DFT results

Q: What does r2SCAN+rVV10 give for an Ag_Sn center (site 1 of 2) in SnS2 in R-3m (1-in-12 replacement)?
A: The substitution energy is 2.95 eV.

Task: estimate the HISS result for the Mg2NiSi(11-20) surface in P63/mmc (film thickness 4.1 Å).
Answer: DOS within ~0.2 eV of EF 0.316 states/eV per atom

Task: estimate the HSE06 result for the (110) surface of TiNbSi4 in C2/m (10.2 Å film).
Answer: calculated Eg 0.00 eV

Q: What does vdW-DF2 give for a neutral V_Pd center (next to 2 Co, 8 Fe and 3 Pd) in Fe4CoPdNi2 in Pm (48 atoms per supercell)?
A: The DOS within ~0.4 eV of EF is 0.956 states/eV per atom, the spin polarization ratio near the Fermi energy is -47.66 %, the net spin magnetic moment per cell is 81.69 μ_B and the maximum atom-resolved spin moment is 2.695 μ_B.

Task: estimate the r2SCAN+SOC result for a Zn_Ga center (site 1 of 3) in Sr2Au3Ga4Sb in C222 (1-in-12 replacement) (remark: doubtful: it includes the strain energy of another functional's geometry).
Answer: substitution energy 0.26 eV

Q: What does PBEsol give for a neutral V_Ag center in Pt4Ag in R-3m (35 atoms per supercell)?
A: The DOS within ~0.4 eV of EF is 1.260 states/eV per atom.

Task: estimate the rVV10 result for a two-dimensional crystal of ZrVSnSe6 in Cm (number of layers: 1).
Answer: work function Φ 5.65 eV

Q: What does LDA give for Mg2ZnS2Se in Cmc21?
A: The hole conductivity effective mass (directional harmonic mean) is 0.559 m_0.

Q: What does HSE06 give for CeSF in P4/nmm (remark: doubtful: the run may have ended in a false, metastable or unconverged electronic or spin state)?
A: The net magnetization is 0.33 Bohr magnetons per atom.

Task: estimate the N12 result for the Sc4RuCo(100) surface in I422 (film thickness 15.6 Å).
Answer: DOS within ~0.2 eV of EF 0.968 states/eV per atom

Q: What does r2SCAN+D3(BJ) give for a Cd_Al center in HfRh4Zn2Al in P4/mmm (1-in-4 replacement)?
A: The substitution energy is 2.28 eV.

Task: estimate the PBEsol+D3 result for the Ca2Cu4SiGe(10-10) surface in P-3m1 (film thickness 3.5 Å).
Answer: DOS within ~0.2 eV of EF 0.445 states/eV per atom

Task: estimate the r2SCAN result for the (11-20) surface of CsBiSTe in R3m (10.9 Å film).
Answer: surface energy per unit area 0.28 J/m2

Task: estimate the r2SCAN result for the Ni7In3(100) surface in C2/m (film thickness 6.5 Å).
Answer: surface energy per unit area 1.48 J/m2

Task: estimate the HSEsol result for the Pd8InSn2(001) surface in Immm (film thickness 18.2 Å) (remark: doubtful: it includes the strain energy of another functional's geometry).
Answer: surface energy per unit area 1.56 J/m2

Task: estimate the r2SCAN result for a Mo_P center in low-temperature monoclinic BiPO4 (1-in-4 replacement).
Answer: calculated widest band gap in the vicinity of the Fermi level 1.579 eV and calculated electronic gap between occupied and empty levels 0.905 eV
In the lab, undoped BiPO4 (P21/c) shows a band gap of 3.92 eV (powder, diffuse reflectance).

Q: What does HSE06 give for the La2Ir2Ni(100) surface in Immm (film thickness 4.3 Å)?
A: The DOS within ~0.2 eV of EF is 0.573 states/eV per atom.

Task: estimate the r2SCAN+SOC result for a Hf_Zr center (10-fold site) in Zr2CuSi4 in Cmcm (25% Hf doping).
Answer: DOS within ~0.4 eV of EF 0.258 states/eV per atom

Q: What does DD-r2SCANH give for a neutral V_Te center (next to 3 Ge) in Ge2Bi2STe4 in R3m (36 atoms per supercell)?
A: The calculated widest band gap in the vicinity of the Fermi level is 0.538 eV and the calculated electronic gap between occupied and empty levels is 0.021 eV.

Task: estimate the HSE06 result for Mn8Ga3Ge in Amm2 (remark: doubtful: it includes the strain energy of another functional's geometry).
Answer: formation energy per atom -0.01 eV/atom

Task: estimate the SOGGA result for Ti4MoNi in P4/mmm.
Answer: V/N 14.8 Å3/atom

Task: estimate the r2SCAN+D3(BJ) result for a two-dimensional crystal of NbSe2Cl2 in P-1 (2-layer slab).
Answer: ionisation energy 5.44 eV

Task: estimate the HSE06+D3 result for a two-dimensional crystal of Li2HfCl6 in R-3 (3-layer slab).
Answer: ionisation energy 9.06 eV

Task: estimate the MACE-MPA-0 (machine-learned potential) result for an Ag_Mg center in pseudobrookite MgTi2O5 (1-in-6 replacement).
Answer: substitution energy 6.18 eV

Q: What does HSE06 give for the (100) surface of Cs2CaCl2I2 in I4/mmm (10.8 Å film)?
A: The calculated direct band gap is 4.753 eV.

Task: estimate the r2SCAN result for a neutral Pd-on-Nb antisite in Nb4Pd5 in I4/mmm (27-atom cell).
Answer: DOS within ~0.4 eV of EF 0.777 states/eV per atom

Task: estimate the r2SCAN result for a neutral P_i center in Na3Ca3AlP4 in P63mc (44 atoms per supercell).
Answer: calculated widest band gap in the vicinity of the Fermi level 0.508 eV and calculated electronic gap between occupied and empty levels 0.300 eV

Q: What does PBEsol give for a neutral V_Fe center (site 2 of 3) in Fe3Co in I4/mmm (32 atoms per supercell)?
A: The DOS within ~0.4 eV of EF is 0.840 states/eV per atom, the spin polarization ratio near the Fermi energy is -4.23 %, the net spin magnetic moment per cell is 70.15 μ_B and the maximum atom-resolved spin moment is 2.602 μ_B.

Task: estimate the SCAN+rVV10 result for Mo3PbO8 in Immm.
Answer: DOS within ~0.4 eV of EF 0.262 states/eV per atom, spin polarization ratio near the Fermi energy 83.70 % and maximum atom-resolved spin moment 1.518 μ_B

Task: estimate the PBEsol result for the Heusler MgPd2Sb(110) surface (film thickness 6.8 Å).
Answer: DOS within ~0.2 eV of EF 0.542 states/eV per atom

Q: What does LDA give for a neutral Hf_Sc center in LuScHfO5 in Cmc21 (32 atoms per supercell)?
A: The calculated widest band gap in the vicinity of the Fermi level is 4.518 eV and the calculated electronic gap between occupied and empty levels is 0.000 eV.

Task: estimate the PBEsol result for a Ga_Zn center (14-fold site) in HfRh4NiZn2 in P4/mmm (1-in-8 replacement).
Answer: DOS within ~0.4 eV of EF 0.712 states/eV per atom, spin polarization ratio near the Fermi energy -29.64 %, net spin magnetic moment per cell 7.056 μ_B and maximum atom-resolved spin moment 0.846 μ_B